compound & space group & system & theory & remark & result & measured \\
\hline
SbGaTe3 & P21/m & - & HSE06+D3(BJ) & - & lowest q = 0 optical phonon frequency ν$_{opt}$ (minus sign if imaginary) 17.75 cm^-1 & - \\
Sb$_{4}$AlNAs$_{4}$ & I$\bar{4}$, tetragonal & in the Sb$_{4}$GaNAs$_{4}$ lattice & r²SCAN & without LO-TO splitting & top zone-centre optical mode 391 cm^-1 & - \\
Sr$_{2}$AlSbO$_{6}$ & I4/m, tetragonal & - & PET-MAD-S 1.6 (machine-learned potential) & - & mean atomic volume 11.8 Å3/atom & - \\
rhombohedral barium titanate & - & - & rigid-ion Morse (force field) & doubtful & mean atomic volume 12.8 Å3/atom & volume = 12.84 Å³/atom (diffraction) \\
Ag$_{3}$Cu & P4/mmm, tetragonal & - & HSE06 & doubtful: it includes the strain energy of another functional's geometry & formation energy 0.05 eV atom⁻¹ & - \\
LaTi$_{2}$Si$_{2}$C & P4/mmm, tetragonal & - & r²SCAN & without LO-TO splitting & top zone-centre optical mode 583 cm^-1 & - \\
Ca2CdTeO6 & Fm-3m & - & r²SCAN0 & - & calculated direct gap E$_{g}$,dir 4.707 eV & Ca2CdTeO6 (P21/c): band gap = 3.9 eV (powder, diffuse reflectance) \\
LaSn$_{2}$Ge$_{2}$ & P$\bar{3}$m1, trigonal & - & MACE-MPA-0 (machine-learned potential) & - & formation energy -0.28 eV atom⁻¹ & - \\
Ca$_{3}$MgRh$_{4}$N$_{4}$ & I$\bar{4}$2m, tetragonal & - & TPSS & - & calculated band gap 0.00 eV & - \\
calcium magnesium oxide & Pmmn, orthorhombic & (001) biaxial strain, ε = +1.6% & r²SCAN & - & lowest q = 0 optical phonon frequency ν$_{opt}$ (minus sign if imaginary) -56.83 cm^-1; mean high-frequency relative permittivity 3.377; n$_{avg}$ (long-wavelength limit, mean over directions) 1.838 & - \\
triclinic magnesium pyrovanadate & - & -0.8% axial strain in the [100] direction & HSE06 & - & calculated direct gap E$_{g}$,dir 4.356 eV & - \\
BaMg$_{2}$O$_{3}$ & Immm, orthorhombic & (010) biaxial strain, ε = -2.25% & rigid-ion Morse (force field) & - & mean atomic volume 13.0 Å3/atom & - \\
Sr$_{2}$ZrSnO$_{6}$ & Pm, monoclinic & - & PBEsol & - & formation energy -2.71 eV atom⁻¹ & - \\
MnIrPtAu & Pmmm, orthorhombic & in the TiIrPtAu lattice & r²SCAN & without LO-TO splitting & top zone-centre optical mode 197 cm^-1 & - \\
Ti$_{3}$RhCo$_{2}$ & P4/mmm, tetragonal & - & PBEsol & - & lattice parameter a 2.942 Å; lattice constant c 9.189 Å; volumetric mass density 7.607 g/cm^3; avg. NN distance r$_{NN}$ 2.562 Å; Co–neighbour distance averaged over the 8 closest atoms 2.548 Å & - \\
Hf$_{4}$Al$_{3}$ & P6/mmm, hexagonal & - & PBEsol & - & formation energy -0.40 eV atom⁻¹ & - \\